Calculated properties

scheelite SrWO4 in I41/a; PBE0; formation energy per atom -2.70 eV/atom; vs measured: formation enthalpy = -1639 kJ/mol (298 K, Barin's thermochemical tables)
K2Sn2S5 in C2/c; rVV10; formation energy per atom -0.82 eV/atom
cubic double perovskite Ba2MgWO6; HSE06; formation energy per atom -2.79 eV/atom
KSb in P21/c; BLYP; formation energy per atom -0.52 eV/atom; vs measured: formation enthalpy = -82.42 kJ/mol (298.15 K, National Bureau of Standards selected value)